CoTa2 (I4/mcm, no. 140) / GGA-PBEsol / average volume per atom 15.0 Å3/atom; vs experimental value: volume 15.49 Å³/atom (diffraction)
ordered Si0.5Sn0.5 (I-4m2, no. 119), at 3 gigapascals / PET-OMat-S (machine-learned potential) / average volume per atom 21.1 Å3/atom
CuZr (Cm), +0.5% biaxial strain in the (001) plane / r2SCAN meta-GGA / average volume per atom 17.4 Å3/atom
CoRu2Ta (P4/mmm, no. 123) / GGA-PBEsol / average volume per atom 13.5 Å3/atom
GeIn2S2Te2 (I-4m2) / GGA-PBE / average volume per atom 26.7 Å3/atom
ordered Sc0.5In0.5N (P3m1, no. 156) / PET-MAD-S 1.6 (machine-learned potential) / average volume per atom 15.0 Å3/atom
HgPbS2 (R3m, no. 160), at 6 gigapascals / DFT-LDA / average volume per atom 20.7 Å3/atom
Al2In2N3As (Pm, no. 6) / r2SCAN meta-GGA / average volume per atom 15.4 Å3/atom
InGaN2 (Pmc21) / GGA-PBE / average volume per atom 13.8 Å3/atom
MgZnO2 (R3m), +1.6% biaxial strain in the (0001) plane / GGA-PBEsol / average volume per atom 12.1 Å3/atom
LiLaOS (P4/nmm, no. 129) / DFT-LDA / average volume per atom 16.5 Å3/atom
B1 PbTe / RPBE / average volume per atom 36.6 Å3/atom; vs experimental value: volume 33.73 Å³/atom (diffraction)